Ho3InN (Pm-3m): calculated and measured properties

### Volume
| source | value | notes |
|---|---|---|
| r2SCAN+rVV10 | 21.41 Å³/atom | calculated |
| r2SCAN meta-GGA | 21.57 Å³/atom | calculated |
| expt. | 21.59 Å³/atom | diffraction |